TiMoAl6 in P4/mmm | PET-OMAD-S (machine-learned potential) | cell volume per atom: 15.1 Å³ per atom
LiCuZrS3 in Cmcm, +2.25% biaxial strain in the (001) plane | DFT (PBE) | E_strained − E_unstrained: 5.701 meV/atom | mean in-plane stress σ∥ (positive = tensile): 2.228 GPa
AlGaMgO4 in R3m | HSE06 hybrid DFT | theoretical bandgap energy: 4.44 eV
MgCdW2O8 in P2, +3.6% uniaxial strain along [001], other dimensions held | DFT (PBE) | E_strained − E_unstrained: 10.71 meV/atom | σ (uniaxial, tension positive): 7.969 GPa
SnGe2SiO8 in C2/m | DFT (PBEsol) | cell volume per atom: 9.6 Å³ per atom
ScAlNb2O8 in C222, +3.6% biaxial strain in the (010) plane | HSE06 hybrid DFT | theoretical bandgap energy: 3.16 eV
β-Si3N4 in P63/m | non-SCC DFTB (tight binding) | cell volume per atom: 10.5 Å³ per atom [observed: volume 10.39 Å³/atom (150 K, diffraction)]
Co2Si in P63/mmc | DFT-LDA (remark: doubtful: it includes the strain energy of another functional's geometry) | enthalpy of formation: -0.52 eV/atom [observed: Co2Si (Co2Si type, orthorhombic, Pnma): formation enthalpy -27.6 kcal/mol]
Na2La2Si3O10 in I4/mmm | DFT (PBEsol) | harmonic mean of the directional hole effective masses: 1.287 m₀
Co2AgCu in P-6m2 | DFT (PBE) | net magnetic moment μ: 0.87 μB per atom
Be3CuO4 in Amm2 | r2SCAN+rVV10 | density of states N(E) averaged over approximately EF ± 0.2 eV: 0.269 states/eV per atom | spin polarization near the Fermi level: -99.94 % | largest local spin magnetic moment μ_spin: 0.612 Bohr magnetons
ScYAl2O6 in P-3m1, biaxial ε∥ = -3%, (0001) plane | DFT (PBE) | cell volume per atom: 11.0 Å³ per atom
LuFeB3C in Pbam | DFT (PBE) | largest local spin magnetic moment μ_spin: 0.000 Bohr magnetons
ordered Mg0.375Zn0.625O in Cm, biaxial ε∥ = -2.25%, (100) plane | DFT-LDA | effective mass of electrons: 0.22 m₀
KOs2S6 in Fd-3m | DFT (PBE) | cell volume per atom: 24.1 Å³ per atom
Ti2MoFe in P2/m, ε_[001] = +2%, uniaxial | DFT (PBE) | a-axis length: 2.747 Å | b: 4.114 Å | length of lattice vector c: 5.244 Å | ρ_calc: 7.003 g/cc | mean nearest-neighbour distance: 2.570 Å | minimum first-shell distance around Mo: 2.609 Å
LaVO2S in P4/mmm, at 8 gigapascals | r2SCAN meta-GGA (remark: doubtful) | largest local spin magnetic moment μ_spin: 1.566 Bohr magnetons
alpha-Li2O, biaxial ε∥ = +0.8%, (111) plane | DFT (PBEsol) | theoretical smallest direct gap: 5.220 eV
Sn3Si3C4Ge2 in P3m1 | rSCAN (remark: doubtful: it includes the strain energy of another functional's geometry) | enthalpy of formation: 0.46 eV/atom
Hf2Pt2SSe7 in P3m1, biaxial ε∥ = +0.75%, (0001) plane | PBE+D3(BJ) | cell volume per atom: 22.4 Å³ per atom
FeSbO4 in F222, biaxial ε∥ = +2.4%, (100) plane | r2SCAN meta-GGA | net magnetic moment μ: 0.00 μB per atom
LaIr3Si2 in P6/mmm | DFT (PBE) | enthalpy of formation: -0.93 eV/atom
AgCu2Sn in Pmn21, biaxial ε∥ = +1%, (001) plane | PET-OMAD-S (machine-learned potential) | cell volume per atom: 15.4 Å³ per atom
CdSnO2 in P4/nmm, at 4.5 gigapascals | DFT (PBEsol) | density of states N(E) averaged over approximately EF ± 0.2 eV: 0.191 states/eV per atom
TaNb3As2P2 in Cm | TPSS (remark: doubtful: it includes the strain energy of another functional's geometry) | enthalpy of formation: -0.81 eV/atom
HfS2, nanosheet, biaxial strain ε∥ = +2.25% | HSE06 hybrid DFT | theoretical bandgap energy: 2.32 eV
rock-salt BaS, ε_[110] = +2%, uniaxial | r2SCAN meta-GGA | E_strained − E_unstrained: 2.181 meV/atom | σ (uniaxial, tension positive): 1.128 GPa
CaPd2PAs in P4mm | SevenNet-l3i5 (machine-learned potential) (remark: without LO-TO splitting) | highest Γ-point phonon frequency: 329 1/cm
TiTaIr4 in F-43m | rSCAN | theoretical bandgap energy: 0.00 eV
AgAuS in Cmcm | DFT-LDA (remark: doubtful: the gap is so narrow that the bands may be inverted) | effective mass of electrons: 0.07 m₀
hexagonal BN, biaxial ε∥ = -2.4%, (0001) plane | rVV10 | a-axis length: 2.459 Å | length of lattice vector c: 6.628 Å | ρ_calc: 2.375 g/cc | mean nearest-neighbour distance: 1.420 Å | minimum first-shell distance around B: 1.420 Å | distance from B to its farthest first-shell neighbor: 1.420 Å [observed: unstrained BN (hexagonal, P63/mmc): a = 2.51, c = 6.69 Å (293 K), density 2.27 g/cm³ (ceramic, sintered)]
Hf3NbO8 in Pm-3m | DFT (PBE) (remark: doubtful: it includes the strain energy of another functional's geometry) | enthalpy of formation: -3.20 eV/atom